{"formula": "Nb5Si3 (niobium silicide)", "sg": "I4/mcm", "xc": "r²SCAN, from the Fermi surface", "average plasma frequency ωp [eV]": 3.67}
{"formula": "ordered W0.5Mo0.5S2", "sg": "P-6m2", "case": "carriers: holes", "xc": "PBEsol, with HSE06's band energies", "μp along the axis of maximum hole mobility, from full matrix elements [cm²/(V s)]": 1000, "μh (basal plane) [cm²/(V s)]": 1000, "μh along c (tetragonal, trigonal or hexagonal) [cm²/(V s)]": 440, "weighted hole mobility μ(m*_DOS/me)^(3/2) [cm²/(V s)]": 380, "momentum scattering time of holes [fs]": 290, "p-type Seebeck coefficient magnitude predicted by that model for 10¹⁸ carriers/cm³ [uV/K]": 370}
{"formula": "TlSb (thallium antimonide)", "sg": "Fm-3m", "case": "(210) slab", "xc": "r²SCAN", "surface energy per unit area [J/m2]": 0.2}
{"formula": "HfTi3OsIr3Sb4", "sg": "R3m", "case": "spin-orbit: if heavy", "xc": "the Boltzmann equation for a metal (r²SCAN, scaled by Ziman's formula, with PBEsol's spin-orbit correction)", "phonon-limited resistivity at 77 K from the Ziman formula (r2SCAN, including any spin-orbit correction) [μΩ·cm]": 8.44}
{"formula": "MgAu2O4 (magnesium gold oxide)", "sg": "P2_1/c", "case": "(101) slab", "xc": "r²SCAN", "surface energy per unit area [J/m2]": 1.1}
{"formula": "Be2Al2CSe2S", "sg": "Pmm2", "xc": "r²SCAN", "computed band gap [eV]": 1.5}
{"formula": "Ca4Sc2O5", "sg": "P-3m1", "xc": "r²SCAN", "highest magnetic moment on any atom [μB]": 0.08, "magnetisation μ0M [T]": 0.06, "magnitude of the spin polarization at the Fermi level [%]": 0.00}
{"formula": "Mg2CoH6", "sg": "P42/mnm", "xc": "r²SCAN", "net magnetic moment μ [μB per atom]": 0.1}
{"formula": "HoCoSi (holmium cobalt silicide)", "sg": "Pnma", "xc": "r²SCAN", "volume per atom [Å³ per atom]": 16}
{"formula": "BiSbTe3", "sg": "P2/m", "xc": "r²SCAN+rVV10", "volume per atom [Å³ per atom]": 34}
{"formula": "Ba3NiO4 (barium nickel oxide)", "sg": "P4_2/mmc", "xc": "r²SCAN+U", "K0 [GPa]": 92}
{"formula": "SrIn2Se2S2", "sg": "F222", "xc": "r²SCAN+rVV10", "net magnetic moment μ [μB per atom]": 0.0}
{"formula": "HfSn3S6 (hafnium tin sulfide)", "sg": "R3m", "xc": "r²SCAN+rVV10", "volume per atom [Å³ per atom]": 24}
{"formula": "Cs2HgCd2Te3S", "sg": "C2", "xc": "r²SCAN", "density [g/cm^3]": 5.43, "decomposition energy ΔEd (compound minus competing phases) [meV per atom]": 21, "cohesive energy Ec [eV/atom]": 2.35}
{"formula": "c-BN", "xc": "HSE", "computed smallest direct gap [eV]": 10.65, "density [g/cm^3]": 3.54, "observed": "density = 3.48 g/cm³ (cubic, zincblende, theoretical density); BN (hexagonal (h-BN), P63/mmc): smallest direct gap = 6.45 eV (film, doped, 300 K, photocurrent excitation spectroscopy)"}
{"formula": "PtCu7 intermetallic", "sg": "Fm-3m", "xc": "r²SCAN", "volume per atom [Å³ per atom]": 12}
{"formula": "V4CAs3", "sg": "P63/mmc", "case": "(20-21) surface", "xc": "r²SCAN", "surface energy per unit area [J/m2]": 1.9}
{"formula": "Fe2CoRu intermetallic", "sg": "Fm-3m", "xc": "r²SCAN", "formation enthalpy [eV/atom]": -0.1}
{"formula": "Tl2Ge2O5", "sg": "Pbcn", "case": "start: r²SCAN, carriers: holes", "xc": "G0W0@r²SCAN, with spin-orbit coupling where it matters, averaged at 300 K, over all directions", "direction-averaged hole mass from G0W0 [m₀]": 1.76}
{"formula": "BaPt2B2 (barium platinum boride)", "sg": "I4/mmm", "xc": "GGA-PBEsol", "modulus of elasticity in shear [GPa]": 58, "Young's modulus [GPa]": 147}
{"formula": "GaAl(H2S)BrCl5·H2O", "sg": "P-1", "xc": "HSE", "computed smallest direct gap [eV]": 5.48}
{"formula": "LiBiTe2 (lithium bismuth telluride)", "sg": "Fd-3m", "xc": "r²SCAN+rVV10", "modulus of elasticity in shear [GPa]": 21, "Young's modulus [GPa]": 52}
{"formula": "CrTaO4", "sg": "Pmc21", "xc": "r²SCAN+U", "formation enthalpy [eV/atom]": -2.8}
{"formula": "Nb3C (niobium carbide)", "sg": "Pmmn", "xc": "r²SCAN", "K0 [GPa]": 206}